Calculated properties

## GaIn₃SSe₃ [R3m]
mTASK results
hole mass (harmonic mean over directions): 0.415 m_e

## Zr4AlSiN2 [P-6m2]
PET-MAD-S 1.6 (machine-learned potential) results
lowest optical phonon at the zone centre (negative if imaginary): 83.49 cm⁻¹

## Na₄SSe [P4/mmm]
r²SCAN results
mean lattice thermal conductivity at 300 K: 4.144 W/(m K)
lattice thermal conductivity across the c axis at 300 K: 4.163 W/(m K)
lattice thermal conductivity along the c axis at 300 K: 4.105 W/(m K)
mean lattice thermal conductivity at 300 K with a single isotope of each element: 4.182 W/(m K)

## AsLa₂Te [R3̄m], +1% biaxial strain in the (11-20) plane, other dimensions held
PET-OMat-S (machine-learned potential) results
remark: without LO-TO splitting
highest zone-center phonon: 162 cm⁻¹

## Au₂CuIn₃Ni₃Pd₃ [P1̄]
GGA-PBEsol results
volume: 14.8 Å³ per atom

## GaOSc₃ [P6₃/mmc]
r²SCAN results
density of states within about 0.2 eV of the Fermi level: 1.003 states/eV per atom
energy relative to the Pm-3m structure: 49.30 meV/atom

## InPt₂Sc [Cmcm]
WC results
volume: 17.4 Å³ per atom

## AlAs₄In₄P [Imm2], +3% uniaxial strain along [100], other dimensions held
HSEsol results
computed smallest direct gap: 0.757 eV
energy relative to the unstrained cell: 8.545 meV/atom
uniaxial stress, positive in tension: 3.420 GPa

## PbSSeSn [R3m]
r²SCAN results
hole mass (harmonic mean over directions): 0.129 m_e

## IrNiSn₄ [P4/mmm]
SevenNet-0 (machine-learned potential) results
lowest optical phonon at the zone centre (negative if imaginary): 56.19 cm⁻¹

## Ag₂Pt [I4/mmm]
AM05 results
density of states within about 0.2 eV of the Fermi level: 0.419 states/eV per atom
mean Fermi velocity: 8.111 10⁵ m/s

## Hg₃S₄Zn [Amm2], at 2 GPa
HSE06 results
computed smallest direct gap: 0.948 eV

## GeIn₂MgO₆ [R3̄]
r²SCAN results
electron effective mass: 0.26 electron masses

## AgCuSSiTe₃Zn [P1], +1.6% biaxial strain in the (001) plane
AM05 results
computed smallest direct gap: 0.299 eV

## Li3AgTe [P63/m]
HSE06 results
density of states within about 0.2 eV of the Fermi level: 0.274 states/eV per atom

## BaGaInTe₄ [P4̄2m]
GGA-PBEsol results
elastic constant C13: 13.73 GPa
elastic constant C33: 54.81 GPa
elastic constant C44: 12.35 GPa
Poisson's ratio (Hill average): 0.267
longitudinal speed of sound in a polycrystal: 2.689 km/s
transverse speed of sound in a polycrystal: 1.517 km/s

## Al₂CaSeTe₃ [P1]
HSE06 results
remark: doubtful: the cells may differ in a second way, such as a distortion that only some of them made, so their differences needn't come from the stated change
computed smallest direct gap: 3.570 eV

## Mn₄RuTa [F4̄3m]
MACE-MPA-0 (machine-learned potential) results
volume: 12.4 Å³ per atom

## Mg₃Zr [P4/mmm]
GGA-PBEsol results
formation energy: 0.01 eV per atom

## FrInTe₂ [P6₃/mmc]
HSE12s results
computed band gap: 1.07 eV

## PSi₂Ti₆ [P6̄2m]
GGA-PBEsol results
bulk modulus: 158 GPa

## AsGa₂N [R3m], at 6 GPa
AM05 results
computed band gap: 0.00 eV

## Bi₃Cd₄Cs [P4/mmm]
GGA-PBEsol results
lowest optical phonon at the zone centre (negative if imaginary): -29.45 cm⁻¹

## Ga₃InN₄ [Pmm2], at 8 GPa
HSEsol results
computed smallest direct gap: 2.219 eV
experimental value: In0.25Ga0.75N (alloy, wurtzite, P63mc): band gap = 2.71 eV (film, spectroscopic ellipsometry)